DFT results

RbTaP2O8 in C2/m, uniaxial strain ε = +1% along [001]
functional: r2SCAN
mean atomic volume: 15.9 Å³/atom

NpAsS in P4/nmm, (001)-plane biaxial strain: +1%
functional: PET-OMat-S (machine-learned potential)
mean atomic volume: 20.5 Å³/atom

IrAl2 in Fm-3m
functional: HSE12s
mean atomic volume: 16.5 Å³/atom

lithium nickel iodide LiNiI4 in P2/m
functional: r2SCAN+rVV10
mean atomic volume: 29.7 Å³/atom

Ga3Al2P4Sb in R3m, (11-20)-plane biaxial strain: -0.75%
functional: GFN1-xTB (tight binding)
mean atomic volume: 22.9 Å³/atom

TaFe4Cd in F-43m
functional: HISS
mean atomic volume: 14.7 Å³/atom

Ga4N2AsSb in P3m1
functional: LAK
mean atomic volume: 19.0 Å³/atom

Mo4WAl in C2/m, +2% biaxial strain in the (001) plane
functional: HSE06
mean atomic volume: 15.7 Å³/atom

SrB2PtO6 in R-3, -2.4% biaxial strain in the (0001) plane
functional: LDA
mean atomic volume: 10.9 Å³/atom

Ti2CoAl intermetallic in I4/mmm
functional: PET-OMat-S (machine-learned potential)
mean atomic volume: 14.5 Å³/atom

lithium sulfide Li2S in P63/mmc
functional: PET-OMat-S (machine-learned potential)
mean atomic volume: 15.7 Å³/atom
lab value: Li2S (Fm-3m): volume = 15.62 Å³/atom (diffraction)

nickel aluminum phosphide Ni12AlP3 in P4/mmm, P = 12 GPa
functional: r2SCAN+rVV10
mean atomic volume: 9.9 Å³/atom

AlGaP2Te4Se4 in P1
functional: r2SCAN
mean atomic volume: 30.6 Å³/atom

Ga3AlBSb5 in R3m
functional: PBEsol
mean atomic volume: 26.5 Å³/atom

In5P4Sb in I-4m2, uniaxial strain ε = +1.5% along [001]
functional: r2SCAN
mean atomic volume: 27.6 Å³/atom

C4H5F3O3 in P-1, P = 3 GPa
functional: r2SCAN+D3(BJ)
mean atomic volume: 8.3 Å³/atom
lab value: C4H5F3O3 (P-1) at ambient pressure: volume = 9.98 Å³/atom (100 K, diffraction)

BaCdMnZn2As2O2 in I4mm
functional: SevenNet-0 (machine-learned potential)
mean atomic volume: 18.7 Å³/atom

HfRhAgSn intermetallic in F-43m
functional: PBEsol
mean atomic volume: 17.5 Å³/atom

Ti4NbW3Cu4 in P-1, at 10 GPa
functional: r2SCAN
mean atomic volume: 14.1 Å³/atom

magnesium gallium sulfide Mg2Ga2S5 in P-3m1, (0001)-plane biaxial strain: +2%
functional: r2SCAN+D3(BJ)
mean atomic volume: 20.3 Å³/atom

lanthanum nickel oxide La4NiO8 in Cmmm, uniaxial strain ε = -1% along [001]
functional: PET-OMat-S (machine-learned potential)
mean atomic volume: 13.9 Å³/atom

fluorite-type PtSn2 in Fm-3m, -0.75% biaxial strain in the (111) plane
functional: HSE06
mean atomic volume: 22.4 Å³/atom
lab value: unstrained PtSn2 (Fm-3m): volume = 22.25 Å³/atom (diffraction)

PdNiSn2 intermetallic in P4mm
functional: r2SCAN
mean atomic volume: 18.0 Å³/atom

He in Fm-3m, P = 4.5 GPa
functional: r2SCAN+D3(BJ)
remark: doubtful: two programs disagree under rVV10
mean atomic volume: 8.4 Å³/atom

Fe2Pt3Cu2 in C2/m
functional: r2SCAN
mean atomic volume: 13.5 Å³/atom

In3Al3Se2Te4 in Cm
functional: rev-vdW-DF2
mean atomic volume: 32.0 Å³/atom

Cs2NaSbO4 in I-4, P = 1 GPa
functional: PET-OMat-S (machine-learned potential)
mean atomic volume: 22.0 Å³/atom

Ga2IBr in C2/m, -1.6% biaxial strain in the (001) plane
functional: PET-MAD-S 1.6+D3(BJ) (machine-learned potential)
mean atomic volume: 33.4 Å³/atom

La4FeCuCo2Ge8 in Cm
functional: r2SCAN
mean atomic volume: 19.5 Å³/atom

USn intermetallic in Pm-3m
functional: MACE-MPA-0 (machine-learned potential)
mean atomic volume: 26.0 Å³/atom

Ti4SiC3 MAX phase
functional: PBEsol
mean atomic volume: 11.3 Å³/atom

francium cesium sodium antimonide FrCsNaSb in P-3m1
functional: B1WC
mean atomic volume: 45.0 Å³/atom